Calculated properties

When Zn2In3 (space group P-3m1) is calculated with WC, the atomic volume is 22.4 Å3/atom.

Experimentally, CeO2 (Fm-3m) has a volume of 13.19 Å³/atom (295 K, diffraction). We ran PET-OMat-S+D3(BJ) (machine-learned potential) on ceria (CeO2) (space group Fm-3m) and found that its atomic volume is 13.4 Å3/atom.

When ScPt2Ga (space group P63/mmc) is calculated with DFT (r2SCAN), the atomic volume is 17.1 Å3/atom.

We ran BEEF-vdW on Si4GeSn3 (space group P2) and found that its atomic volume is 26.5 Å3/atom.

We ran SevenNet-l3i5 (machine-learned potential) on AuCd-type MoPt and found that its atomic volume is 15.5 Å3/atom.

We ran hybrid DFT (HSE06) on Sn5SSe3Te (space group R3m) (-0.75% uniaxial strain along [0001]) and found that its atomic volume is 28.0 Å3/atom.

We ran DFT-PBEsol on BaSr2NiS3O (space group C2/c) and found that its atomic volume is 23.2 Å3/atom.

When Al2B2PAs3 (space group Cm) is calculated with MACE-MPA-0 (machine-learned potential), the atomic volume is 17.9 Å3/atom.

When HfNb2TiN2 (space group Pm) is calculated with DFT-PBEsol, the atomic volume is 13.3 Å3/atom.

When Pt5Ag (space group Cmmm) is calculated with hybrid DFT (HSE06), the atomic volume is 15.4 Å3/atom.

We ran r2SCAN+SOC on CrMo3Ru2 (space group R-3m) and found that its atomic volume is 14.6 Å3/atom.

When Cu2Lu2STe3 (space group C2) is calculated with DFT-PBEsol, the atomic volume is 23.7 Å3/atom.

We ran MACE-MPA-0 (machine-learned potential) on Na3In2GaO6 (space group P-31m) (under uniaxial strain of -1% in the [0001] direction) and found that its atomic volume is 12.3 Å3/atom.

We ran PET-OMAD-S+D3(BJ) (machine-learned potential) on InGaAl2N4 (space group R-3m) (under uniaxial strain of -3% in the [0001] direction) and found that its atomic volume is 9.2 Å3/atom.

We ran optB88-vdW on In2Ga3P2As3 (space group Imm2) and found that its atomic volume is 25.2 Å3/atom.

When Pb3Hg3Se5Te (space group P3m1) is calculated with SG4, the atomic volume is 34.5 Å3/atom.

When ZrRuSe (space group F-43m) is calculated with DFT-PBEsol, the atomic volume is 18.3 Å3/atom.

We ran HSE12s on Ti2V2C3N (space group Cmmm) and found that its atomic volume is 9.2 Å3/atom.

When ZrCoAs (space group F-43m) ((001) in-plane biaxial strain of -1.2%) is calculated with hybrid DFT (HSE06), the atomic volume is 15.7 Å3/atom.

When Ba2Y2O5 (space group Ima2) is calculated with r2SCAN+D3(BJ)-ATM, the atomic volume is 18.4 Å3/atom.

We ran DFT (LDA) on ordered Sn0.7Si0.3 (space group R3m) and found that its atomic volume is 28.6 Å3/atom.

When Cd4PbS5 (space group I4/mmm) is calculated with DFT (r2SCAN), the atomic volume is 21.6 Å3/atom.

Experiment gives CuAsS (Pnma) a volume of 19.37 Å³/atom (diffraction). When CuAsS (space group P-3m1) is calculated with optPBE-vdW, the atomic volume is 20.3 Å3/atom.

We ran PET-MAD-S 1.6 (machine-learned potential) on Sn9Si (space group R3m) (+2% biaxial strain in the (0001) plane) and found that its atomic volume is 34.8 Å3/atom.

Measurements on unstrained ZrPt3 (Pm-3m) find a volume of 15.88 Å³/atom (diffraction). When Cu3Au-type ZrPt3 ((001) in-plane biaxial strain of +0.75%) is calculated with hybrid DFT (HSE06), the atomic volume is 16.2 Å3/atom.

We ran DFT (r2SCAN) on In2GaAlSb4 (space group P-4m2) and found that its atomic volume is 32.1 Å3/atom.

We ran HISS+SOC on Mg4SeTe3 (space group I-42m) and found that its atomic volume is 31.6 Å3/atom.

When K2MgCl2I2 (space group I4/mmm) is calculated with PBE0-1/3, the atomic volume is 32.3 Å3/atom.

We ran r2SCAN+D3(BJ)-ATM on Mg2Cu3As (space group R-3m) and found that its atomic volume is 14.6 Å3/atom.

We ran PET-OMat-S (machine-learned potential) on Mg2CuInS4 (space group I-42m) and found that its atomic volume is 22.4 Å3/atom.

When TiRh2Ni (space group P4/mmm) is calculated with DFT-PBEsol, the atomic volume is 12.9 Å3/atom.

We ran DFT (LDA) on YGaN2 (space group P-4m2) (under uniaxial strain of +1% in the [100] direction) and found that its atomic volume is 14.1 Å3/atom.